Calculated properties

1. Mg2HfPb (P4/mmm), +6.75% shear strain between [100] and [001]: HSE computed band gap 0.00 eV
2. CsBe4As3 (P4/mmm, No. 123), [001] axis strained uniaxially by +3%: mBEEF volume 19.4 Å³ per atom
3. CoPt5Zn4 (P4/mmm, No. 123): LDA net moment 0.23 μB per atom
4. Ir7Co (Fm-3m, No. 225): HSE computed band gap 0.00 eV
5. TiSe2 (R-3m), at 4 GPa: r²SCAN+D3(BJ) volume 21.7 Å³ per atom [lab value: TiSe2 (P-3m1) at ambient pressure: volume = 21.80 Å³/atom (diffraction)]
6. W3TaSe8 (P-6m2, No. 187): LDA density of states within about 0.4 eV of the Fermi level 0.206 states/eV per atom
7. W3Pt (Pm-3n, No. 223), +1% isotropic strain within the (001) plane: PET-OMAD-S (machine-learned potential) energy relative to the unstrained cell 5.830 meV/atom, mean in-plane stress, positive in tension 5.921 GPa
8. Ba5Sb2OSe (P4/mmm, No. 123): revTPSS (remark: doubtful: it includes the strain energy of another functional's geometry) energy of formation -1.69 eV per atom
9. PdPbF6 (R-3m, No. 166): HSE energy of formation -1.78 eV per atom
10. MgCuSSe (R3m, No. 160): HSE density of states within about 0.2 eV of the Fermi level 0.469 states/eV per atom
11. ε-cobalt monosilicide, [111] axis strained uniaxially by +2%: GGA-PBEsol energy relative to the unstrained cell 4.149 meV/atom, uniaxial stress, positive in tension 6.214 GPa
12. PtTlSe (C2/m, No. 12): GGA-PBEsol (remark: without LO-TO splitting) top optical phonon 224 cm⁻¹
13. AsNi2GaO6 (R3, No. 146), cell parameters taken from SbNi2GaO6: r²SCAN net moment 0.00 μB per atom
14. AlB2 (P6/mmm), +2.4% shear strain between [11-20] and [1-100]: GGA-PBEsol density of states within about 0.2 eV of the Fermi level 0.124 states/eV per atom, energy relative to the unstrained cell 3.743 meV/atom, shear stress 5.793 GPa
15. Sc5Cu4Al (P4/mmm, No. 123), [100] axis strained uniaxially by +4.5%: HSE computed band gap 0.00 eV
16. chalcopyrite zinc germanium diarsenide, external pressure of 0.5 GPa: vdW-DF2 computed band gap 0.00 eV [lab value: ZnGeAs2 (I-42d) at ambient pressure: band gap = 1.15 eV]
17. Li3SbSSe3 (R3m, No. 160): HSE energy of formation -0.85 eV per atom
18. Sr2InBiO2Te3 (Cm, No. 8): HSE computed smallest direct gap 1.159 eV
19. BeZnSi2As4 (I-4, No. 82): HSE volume 20.2 Å³ per atom
20. BaZnSb2 (P4/nmm, No. 129), +0.8% isotropic strain within the (001) plane: HSE computed band gap 0.00 eV
21. Zr4Pt2NiPd (P1, No. 1), P1 chemical order, 56% hetero-pairs: r²SCAN energy of formation -0.89 eV per atom
22. Ruddlesden-Popper Ba4Zr3S10 (I4/mmm, No. 139), ε = +3% along [110], all other strain components zero: r²SCAN computed band gap 0.75 eV
23. CrPt (Pmma), -3% biaxial strain in the (001) plane: MS2 density of states within about 0.4 eV of the Fermi level 0.745 states/eV per atom, largest spin moment on one atom 2.313 μB [lab value: unstrained CrPt (CuAuI type, P4/mmm): ordered moment = 2.24 μB (for Cr, 300 K, atomically ordered)]
24. Al4N2PAs (R3m, No. 160), +3.6% isotropic strain within the (11-20) plane: PET-OMat-S (machine-learned potential) energy relative to the unstrained cell 26.38 meV/atom, mean in-plane stress, positive in tension 6.801 GPa
25. Fe14CoCd (Cmmm, No. 65), +2.4% biaxial strain in (001), no Poisson relaxation: r²SCAN (remark: doubtful) energy relative to the unstrained cell 15.78 meV/atom
26. V3Se4 (P-1, No. 2), [001] axis strained uniaxially by +0.75%: GGA-PBEsol volume 17.1 Å³ per atom [lab value: unstrained V3Se4 (C2/m): volume = 18.24 Å³/atom (diffraction)]
27. Pb6CdS7 (I4/mmm), +1% biaxial strain in the (001) plane: GGA-PBEsol volume 25.4 Å³ per atom
28. MnPd2Ni (P4/mmm): GGA-PBEsol (remark: not the ground state) density 10.10 g/cm³, mean distance to the nearest neighbour 2.613 Å, lattice constant a 2.764 Å, lattice constant c 7.023 Å, mean distance from the Pd site to its 12 nearest neighbours 2.673 Å
29. Rb2PbTe2 (Ibam, No. 72): r²SCAN energy of formation -0.93 eV per atom
30. C6H11NO2 (P-1, No. 2), [010] axis strained uniaxially by +0.5%: rVV10 (remark: doubtful: the cell isn't fully relaxed) hole mass (harmonic mean over directions) 7.508 m_e, energy relative to the unstrained cell -0.067 meV/atom, uniaxial stress, positive in tension 0.159 GPa
31. hexagonal close-packed elemental ruthenium, +3.38% [1-100]/[0001] shear strain: EAM (force field) energy relative to the unstrained cell 9.673 meV/atom, shear stress 6.814 GPa
32. HfZr2Co9 (R-3m, No. 166), +2% biaxial strain in (0001), no Poisson relaxation: r²SCAN computed band gap 0.00 eV